InGaS2 in #160, freestanding sheet, 4L | PBE+D3(BJ) | calculated minimum direct band gap: 0.922 eV
CdZnSSe in #160 | r2SCAN meta-GGA | calculated minimum direct band gap: 1.066 eV; vs experiment: Cd0.5Zn0.5S0.5Se0.5 (wurtzite, P63mc): band gap 2.43 eV (film, 300 K, optical transmission)
(10-10) R8 Si surface in #148, slab thickness 3.4 Å, H-passivated | PW91 | calculated minimum direct band gap: 2.692 eV; vs experiment: bulk Si (phase not stated): smallest direct gap 3.4 eV (4 K)
BN in #187, freestanding sheet, 5L | HSE06 hybrid DFT | calculated minimum direct band gap: 5.867 eV; vs experiment: BN (hexagonal layered, P63/mmc): smallest direct gap 6.36 eV (film, 300 K, photocurrent excitation spectroscopy)
chalcostibite CuSbS2 in Pnma, (100) surface, 9.0 Å film | HSE06 hybrid DFT | calculated minimum direct band gap: 1.322 eV; vs experiment: bulk CuSbS2 (orthorhombic chalcostibite, Pnma): smallest direct gap 1.41 eV (powder, UV-VIS-NIR diffuse reflectance)
(010) GaAlAs2 surface in #8, 10.0 Å thick layer | DFT (PBE) | calculated minimum direct band gap: 1.607 eV
Ge2Sc2Se5 in #164 | r²SCAN+rVV10 | calculated minimum direct band gap: 0.971 eV
Sb4SeTe5 in #10, freestanding sheet, 3L | HSEsol | calculated minimum direct band gap: 0.524 eV
(110) B1 PbTe surface, 9.1 Å thick layer | DFT (PBE) | calculated minimum direct band gap: 0.998 eV; vs experiment: bulk PbTe (rocksalt, Fm-3m): smallest direct gap 0.32 eV (300 K, direct)
MgZnSe2 in #156 | HSE06 hybrid DFT | calculated minimum direct band gap: 2.785 eV
(11-20) In3NPAs surface in #156, 4.0 Å thick layer | DFT (PBEsol) | calculated minimum direct band gap: 1.590 eV
Si4H, sheet, with F for the outermost H | DFT (PBEsol) | calculated minimum direct band gap: 1.058 eV
CsKBr2 in P-3m1, (11-20) surface, 4.7 Å film | HSE06@PBE | calculated minimum direct band gap: 5.448 eV
(0001) β-Ge3N4 surface in #176, 4.6 Å thick layer | DFT (PBEsol) | calculated minimum direct band gap: 0.492 eV
GeP in #12, freestanding sheet, 1L | PBE0@PBE | calculated minimum direct band gap: 3.129 eV; vs experiment: bulk GeP (C2/m): band gap 0.9 eV
Bi3SbSe2Te4 in Cm | HSEsol | calculated minimum direct band gap: 0.532 eV